1. Sc2S2Te (Immm, No. 71), +1.5% isotropic strain within the (001) plane: PET-MAD-S 1.6 (machine-learned potential) total energy per atom referenced to zero strain 4.967 meV/atom, mean in-plane stress (negative in compression) 2.083 GPa
2. CuInGa4Se8 (P-42m, No. 111): BLYP V/N 27.8 A^3/atom
3. phosphorus(III) fluoride (Ama2, No. 40), external pressure of 4 GPa: HSE06+D3 largest P–ligand distance in the first coordination shell 1.580 Å, volume change -23.83 %
4. Mo2S2SeTe (P3m1, No. 156): LDA (VWN) (remark: doubtful) conduction-band effective mass 0.59 m_e
5. Ni2AgCu2 (I4mm, No. 107): PBEsol+DMFT largest local d moment surviving at long times in the paramagnet 0.317 Bohr magnetons, largest unscreened (instantaneous) d-shell local moment 1.012 Bohr magnetons, effective mass enhancement 2.110
6. CuAu-ordered CuInS2 (P-4m2): evGW0@r2SCAN onset of the high-absorption region (α ≥ 10/μm) 2.077 eV, reflectance at 589 nm 25.70 %, refractive index at 589 nm 2.964, extinction coefficient k at 589 nm 0.494, refractive index at 193 nm 2.479, extinction coefficient k at 193 nm 1.860; vs measured: CuInS2 (chalcopyrite, I-42d): refractive index 2.6
7. Y3AlO6 (R3, No. 146), external pressure of 6 GPa: GGA-PBEsol wavenumber of the lowest-lying optical phonon at the Brillouin zone centre (negative if imaginary) 164.2 cm^-1, one-third of the trace of the high-frequency dielectric tensor 4.246, direction-averaged n(0) 2.061, extraordinary minus ordinary refractive index -0.063
8. Ga2SSe2 (C2/m, No. 12), with the lattice vectors of Sc2SSe2: rSCAN calculated Eg 0.67 eV
9. Ga5P2AsSb2 (I-4m2, No. 119): GGA-PBEsol V/N 23.8 A^3/atom
10. Sr2UNiO6 (Fm-3m, No. 225): LDA+U (remark: doubtful) hole effective mass mh* harmonically averaged over directions 1.293 m_e
11. Ti4CoAg (P4/mmm, No. 123): GGA-PBEsol E_form -0.20 eV per atom
12. MgZrCd (P4/nmm, No. 129): HSE (remark: without LO-TO splitting) maximum zone-center phonon frequency (no LO-TO splitting) 225 cm^-1
13. IrCo5Ni (Cmcm, No. 63): MACE-MPA-0 (machine-learned potential) V/N 11.5 A^3/atom
14. tungsten monocarbide (P4/nmm, No. 129), (100) biaxial strain, ε∥ = +2.25%, ε⊥ = 0: r²SCAN density of states within about 0.2 eV of the Fermi energy 0.478 states/eV per atom, ⟨vF⟩ 7.285 10⁵ m/s, total energy per atom referenced to zero strain 24.67 meV/atom, mean in-plane stress (negative in compression) 16.14 GPa
15. YPt2Ge2 (P4/nmm, No. 129): PET-OMat-S (machine-learned potential) (remark: doubtful: it relaxed to a cell whose proportions differ from the given one's by over 8%) V/N 18.7 A^3/atom
16. PtRe2Se2Te4 (P-6m2, No. 187): r2SCAN+rVV10 net magnetization 0.20 μB/atom
17. ZrMn6Ge6 (P6/mmm, No. 191), 120° spin structure: GGA-PBEsol net magnetization 0.00 μB/atom
18. Sc2CrNi9 (P4/mmm, No. 123), uniaxial strain ε = +1% along [001]: BEEF-vdW density of states within about 0.4 eV of the Fermi energy 1.012 states/eV per atom, spin polarization ratio near the Fermi energy 33.26 %, maximum atom-resolved spin moment 1.739 Bohr magnetons, total energy per atom referenced to zero strain 0.538 meV/atom, uniaxial normal stress (compression negative) 1.427 GPa
19. Pt3AgCd2 (P4/mmm, No. 123), with the lattice vectors of Pt3AgZn2: r²SCAN nearest-neighbor distance averaged over all atoms 2.717 Å, mean Cd-site bond distance (CN = 12) 2.771 Å
20. BaIrPb (P4/nmm, No. 129), external pressure of 8 GPa: r²SCAN (remark: doubtful: two programs disagree under PBEsol) extinction coefficient k at 193 nm 1.851
21. Co2Ag (I4/mmm, No. 139): RPA@PBEsol (remark: doubtful: it includes the strain energy of another functional's geometry) E_form 0.25 eV per atom
22. Zn3Hg2S4Te (Imm2): r²SCAN largest Te–ligand distance in the first coordination shell 2.785 Å
23. Co2Pt5Ni3Si5 (R3m): PET-OMat-S (machine-learned potential) E_form -0.20 eV per atom
24. Hf2Ni3Cu3 (R32, No. 155), with the lattice vectors of Ti2Ni3Cu3: r²SCAN nearest-neighbor distance averaged over all atoms 2.382 Å, mean Hf-site bond distance (CN = 12) 2.601 Å
25. Co3CuSn4 (P3m1): rVV10 (remark: doubtful: it relaxed to a cell whose proportions differ from the given one's by over 8%) V/N 20.3 A^3/atom
26. ZrPtSe3Te (Cm, No. 8), external pressure of 1.5 GPa: r2SCAN+rVV10 calculated Eg 0.00 eV
27. BaHSI (P63mc): HSE calculated Eg 4.95 eV
28. La2NiAl4Si2 (I4/mmm, No. 139): PBEsol+DMFT calculated Eg 0.00 eV
29. ZrTiO4 (I41md): GGA-PBEsol (remark: without LO-TO splitting) maximum zone-center phonon frequency (no LO-TO splitting) 787 cm^-1; vs measured: ZrTiO4 (alloy, Pbcn): highest zone-centre phonon 799 cm⁻¹ (Raman spectroscopy)
30. KBiSSe (Cm): HSE energy per atom referenced to the R3m-ordered phase with 33% unlike pairs 3.508 meV/atom
31. Pb4SSe2Te (P4/mmm, No. 123): LDA E_form -0.47 eV per atom
32. NaLiMoO4 (I-4, No. 82): GGA-PBEsol (remark: doubtful) hole effective mass mh* harmonically averaged over directions 6.893 m_e